HSE06 predicts that Mg₄ZrN₄ (space group No. 2) has a calculated E_gap of 2.43 eV. HSEsol predicts that Hf₃Ti₇O₂₀ (space group No. 13) has a calculated E_gap of 4.38 eV. HSE06 predicts that beryl (Be₃Al₂Si₆O₁₈) has a calculated E_gap of 7.24 eV. When Be3Al2Si6O18 (P6/mcc) is measured, the band gap is 8.9 eV (single crystal, 300 K, estimate from VUV reflection and luminescence excitation spectra). HSE06 gives LiGa2Al4SnAs7 (space group R3m) a calculated E_gap of 1.62 eV. HSE06+D3 predicts that Se2O5 (space group P21/c) has a calculated E_gap of 4.78 eV. HSE06 predicts that C₂₉H₄ (space group No. 2) has a calculated E_gap of 0.15 eV. HSE06 gives hafnium oxide (space group No. 31) a calculated E_gap of 5.48 eV. Measurements on HfO2 (phase not stated) find a band gap of 5.8 eV (approximate). r²SCAN predicts that Ac₅HgCI (space group No. 107) has a calculated E_gap of 0.00 eV. r²SCAN gives Mg2HgCdZn2As4 (space group I41cd) a calculated E_gap of 0.42 eV. HSE06 gives AgCuSiTe₃ (space group No. 9) a calculated E_gap of 1.22 eV. r²SCAN predicts that Y3InO (space group Pm-3m) has a calculated E_gap of 0.00 eV. DD-r²SCANH with spin-orbit coupling gives GaAlTe2 (space group R3m) a calculated E_gap of 1.51 eV. HSE06 gives iridium diboride (space group No. 59) a calculated E_gap of 0.00 eV. HSE06 gives Sr2Pr3As4Br (space group R-3m) (remark: 4f levels left out) a calculated E_gap of 0.18 eV. DD-RSH-CAM gives Al2Ti3Si2O13 (space group P312) a calculated E_gap of 6.09 eV. HSE06 predicts that CaPbSe₂ (space group No. 141) has a calculated E_gap of 1.83 eV. r²SCAN+rVV10 predicts that V7SbO20 (space group P1) has a calculated E_gap of 1.78 eV. HSE06 gives Ag₂HgO₂ (space group No. 14) a calculated E_gap of 1.79 eV. HSE06 predicts that BeZn3Al4Sb4Te4 (space group Pm) has a calculated E_gap of 1.80 eV. r²SCAN+rVV10 predicts that Cd₂InAsS₂ (space group No. 36) has a calculated E_gap of 1.10 eV. r²SCANh predicts that KNb₃O₆(SeO₃)₂ (space group No. 155) has a calculated E_gap of 4.49 eV. PBE0 predicts that cubic perovskite strontium hafnate has a calculated E_gap of 6.11 eV. Experiment gives it a band gap of 6.1 eV (cubic perovskite). GW (G₀W₀@r²SCAN) predicts that InGe₂Te (space group No. 164) (start: r²SCAN) has a calculated E_gap of 0.49 eV. HSE06+D3 predicts that CdI2-type vanadium(II) chloride has a calculated E_gap of 4.31 eV. HSE06 predicts that MgWMoN₄ (space group No. 10) has a calculated E_gap of 1.81 eV. r²SCAN gives Pd₂Be (space group No. 166) a calculated E_gap of 0.00 eV. r²SCAN+U predicts that Cu2TiO4 (space group Imma) has a calculated E_gap of 0.58 eV. HSE06 gives Mg₂IrSn (space group No. 136) a calculated E_gap of 0.00 eV. r²SCAN+rVV10 predicts that NaLi7Mg4Cd4Bi8 (space group Cm) (remark: without spin-orbit coupling) has a calculated E_gap of 0.10 eV. HSE06 predicts that ScGa3HO5 (space group C2/m) has a calculated E_gap of 2.10 eV. r²SCAN+rVV10 predicts that Cu₃GeS₄ (space group No. 215) has a calculated E_gap of 0.00 eV. r²SCAN predicts that Tl2GaSn(AsO4)3 (space group P213) has a calculated E_gap of 3.30 eV.